Computed values

We ran r2SCAN+rVV10 on Rb3U2TiTe6 (C2/m, no. 12) and found that its net spin moment is 0.58 μB per atom.
We ran r2SCAN on TiMn4Co10Ga5 (R-3m, no. 166) and found that its net spin moment is 0.00 μB per atom.
We ran r2SCAN+rVV10 on C4H8CuN2O4 (P2_1/c, no. 14) and found that its net spin moment is 0.03 μB per atom.
When RbGdSe2 (P63/mmc) is calculated with r2SCAN+rVV10, the net spin moment is 0.00 μB per atom.
When K2Zn3ScF12 (R-3m) is calculated with r2SCAN, the net spin moment is 0.00 μB per atom.
When Ti5Rh (Cmmm, no. 65) is calculated with r2SCAN, the net spin moment is 0.00 μB per atom.
We ran r2SCAN on CeIr2Si (I4_1/amd, no. 141) and found that its net spin moment is 0.00 μB per atom.
We ran r2SCAN on CeNiZn2 (Cmcm, no. 63) and found that its net spin moment is 0.00 μB per atom.
When Sc2C (Cmcm) is calculated with r2SCAN, the net spin moment is 0.06 μB per atom.
We ran r2SCAN+U on Rb3BiNp2O9 (P-3m1) and found that its net spin moment is 0.00 μB per atom.
We ran r2SCAN+rVV10 on Cr2Te3 (R-3) and found that its net spin moment is 1.21 μB per atom. In experiments on CrTe1.5 (alloy, P-31c), the saturation moment per atom is 0.72 μB (5 K, magnetisation isotherm).
When WCo5Ga4 (P4/mmm, no. 123) is calculated with r2SCAN, the net spin moment is 0.01 μB per atom.
We ran r2SCAN on Fe4NiIrSi2 (P-4m2, no. 115) and found that its net spin moment is 1.34 μB per atom.
When GdAuSnTe3 (Cmcm, no. 63) is calculated with r2SCAN+rVV10, the net spin moment is 0.00 μB per atom.
We ran r2SCAN+rVV10 on C10H12CdCl2CuN4O7 (P-1, no. 2) and found that its net spin moment is 0.03 μB per atom.
We ran r2SCAN on FePd6Bi (P4/mmm, no. 123) and found that its net spin moment is 0.00 μB per atom.
We ran r2SCAN on ZrFe6Sn6 (P6/mmm, no. 191) and found that its net spin moment is 0.00 μB per atom.
When Hf2TiAlC (P4/mmm, no. 123) is calculated with r2SCAN, the net spin moment is 0.00 μB per atom.
We ran r2SCAN on Cu2Mg3(AsO4)3 (C2/c, no. 15) and found that its net spin moment is 0.00 μB per atom.
When Na2NpSnO6 (P21/c) is calculated with r2SCAN+U, the net spin moment is 0.00 μB per atom.
When MnTi2Te6 (P-3m1, no. 164) is calculated with r2SCAN+rVV10, the net spin moment is 0.35 μB per atom.
When NbV4Ga (Cmmm) is calculated with r2SCAN, the net spin moment is 0.00 μB per atom.
We ran r2SCAN on Y2MgCo2 (C2/c, no. 15) and found that its net spin moment is 0.00 μB per atom.
When NbNi2Pt6 (C2/m) is calculated with r2SCAN, the net spin moment is 0.00 μB per atom.